Simulation summary

Within r2SCAN, Cd5Zn2S6Se (R3m) is found to have a lattice constant a of 4.080 angstrom, a unit-cell edge length c of 70.45 angstrom, a ρ_calc of 4.729 g/cc, an average nearest-neighbour interatomic distance of 2.461 angstrom, a minimum first-shell distance around Zn of 2.324 angstrom and a first-shell Zn bond distance (max.) of 2.483 angstrom.

Al5PSb4 (I-4) (under an applied pressure of 1.5 GPa) was studied in HSE06, where its lattice constant a equals 9.443 angstrom, its unit-cell edge length c equals 5.978 angstrom, its ρ_calc equals 4.068 g/cc, its average nearest-neighbour interatomic distance equals 2.508 angstrom, its minimum first-shell distance around P equals 2.383 angstrom and its first-shell P bond distance (max.) equals 2.383 angstrom.

CaPdSn2 (Cmcm) (under an applied pressure of 2 GPa) was studied in r2SCAN, where its lattice constant a equals 4.424 angstrom, its b-axis lattice constant equals 11.06 angstrom, its unit-cell edge length c equals 7.401 angstrom, its ρ_calc equals 7.044 g/cc, its average nearest-neighbour interatomic distance equals 2.834 angstrom and its minimum first-shell distance around Ca equals 3.026 angstrom. In the lab, CaPdSn2 (Cmcm) shows a = 4.427, b = 11.138, c = 7.456 Å (X-ray diffraction, on the paper's own axes).

Within r2SCAN, TiWPt2Al4 (Pmm2) ((001)-plane biaxial strain: -2%) is found to have a lattice constant a of 3.786 angstrom, a b-axis lattice constant of 3.936 angstrom, a unit-cell edge length c of 7.951 angstrom, a ρ_calc of 10.23 g/cc, an average nearest-neighbour interatomic distance of 2.650 angstrom and a minimum first-shell distance around Pt of 2.603 angstrom.

Within r2SCAN, Cu5SnSi (P4/mmm) is found to have a lattice constant a of 3.980 angstrom, a unit-cell edge length c of 6.141 angstrom, a ρ_calc of 7.929 g/cc, an average nearest-neighbour interatomic distance of 2.455 angstrom, a minimum first-shell distance around Cu of 2.367 angstrom and a first-shell Cu bond distance (max.) of 3.071 angstrom.

Within r2SCAN, TaIr2 (Cmmm) (uniaxial strain ε = -4.5% along [100]) is found to have a lattice constant a of 3.755 angstrom, a b-axis lattice constant of 12.26 angstrom, a unit-cell edge length c of 3.933 angstrom, a ρ_calc of 20.74 g/cc, an average nearest-neighbour interatomic distance of 2.704 angstrom and a minimum first-shell distance around Ir of 2.687 angstrom.

SrHg2Ga2 (P4/nmm) ((110)-plane biaxial strain: +2%) was studied in r2SCAN, where its lattice constant a equals 4.574 angstrom, its unit-cell edge length c equals 11.67 angstrom, its ρ_calc equals 8.555 g/cc, its average nearest-neighbour interatomic distance equals 2.871 angstrom, its minimum first-shell distance around Ga equals 2.681 angstrom and its first-shell Ga bond distance (max.) equals 2.781 angstrom.

Ru2PdNi3GeSi2 (Ama2) (under an applied pressure of 6 GPa) was studied in r2SCAN, where its lattice constant a equals 7.383 angstrom, its b-axis lattice constant equals 10.02 angstrom, its unit-cell edge length c equals 5.869 angstrom, its ρ_calc equals 9.383 g/cc, its average nearest-neighbour interatomic distance equals 2.317 angstrom and its minimum first-shell distance around Pd equals 2.508 angstrom.

Within PBEsol, Tl4MnHfF12 (R-3m) (under an applied pressure of 6 GPa) is found to have a lattice constant a of 5.723 angstrom, a unit-cell edge length c of 27.90 angstrom, a ρ_calc of 8.049 g/cc, an average nearest-neighbour interatomic distance of 2.107 angstrom and an average distance from the Hf site to its 6 nearest neighbors of 1.997 angstrom.

W2Ru3Ni (Cm) ((100)-plane biaxial strain: -1.2%) was studied in r2SCAN, where its lattice constant a equals 9.039 angstrom, its b-axis lattice constant equals 2.689 angstrom, its unit-cell edge length c equals 7.466 angstrom, its ρ_calc equals 14.62 g/cc, its average nearest-neighbour interatomic distance equals 2.623 angstrom and its minimum first-shell distance around Ni equals 2.603 angstrom.

Within r2SCAN, Sr4In2Zn6Sn3Ge5 (Fmm2) (-0.75% biaxial strain in the (001) plane) is found to have a lattice constant a of 9.096 angstrom, a b-axis lattice constant of 9.202 angstrom, a unit-cell edge length c of 21.86 angstrom, a ρ_calc of 6.142 g/cc, an average nearest-neighbour interatomic distance of 2.770 angstrom and a minimum first-shell distance around Zn of 2.465 angstrom.

yttrium sesquiselenide (Y2Se3) (P-3m1) was studied in PBEsol, where its lattice constant a equals 4.458 angstrom, its unit-cell edge length c equals 7.495 angstrom, its ρ_calc equals 5.340 g/cc, its average nearest-neighbour interatomic distance equals 2.822 angstrom, its minimum first-shell distance around Y equals 2.749 angstrom and its first-shell Y bond distance (max.) equals 3.114 angstrom. Experimentally, Y2Se3 (Fddd) has a density of 5.13 g/cm³.

Within r2SCAN, PdIn2Br4Cl2 (I4/mmm) (uniaxial strain ε = -1.5% along [001]) is found to have a lattice constant a of 7.245 angstrom, a unit-cell edge length c of 9.770 angstrom, a ρ_calc of 4.705 g/cc, an average nearest-neighbour interatomic distance of 2.665 angstrom, a minimum first-shell distance around Cl of 2.326 angstrom and a first-shell Cl bond distance (max.) of 2.326 angstrom.

Within r²SCAN+D3(BJ), ZrPt3S4Se4 (P3m1) (under an applied pressure of 1 GPa) is found to have a lattice constant a of 3.655 angstrom, a unit-cell edge length c of 21.08 angstrom, a ρ_calc of 7.630 g/cc, an average nearest-neighbour interatomic distance of 2.489 angstrom and an average distance from the Zr site to its 6 nearest neighbors of 2.560 angstrom.

RuOCl2 (Immm) (at 4 GPa) was studied in r²SCAN+D3(BJ), where its lattice constant a equals 3.521 angstrom, its b-axis lattice constant equals 3.627 angstrom, its unit-cell edge length c equals 10.45 angstrom, its ρ_calc equals 4.678 g/cc, its average nearest-neighbour interatomic distance equals 2.092 angstrom and its minimum first-shell distance around O equals 1.813 angstrom. As measured, RuOCl2 (Immm) has a = 3.52 Å (on the paper's own axes).

Within HSE06+D3, C2N2Te (Cmce) (under an applied pressure of 4.5 GPa) is found to have a lattice constant a of 9.019 angstrom, a b-axis lattice constant of 6.657 angstrom, a unit-cell edge length c of 11.83 angstrom, a ρ_calc of 3.360 g/cc, an average nearest-neighbour interatomic distance of 1.337 angstrom and a minimum first-shell distance around Te of 2.073 angstrom.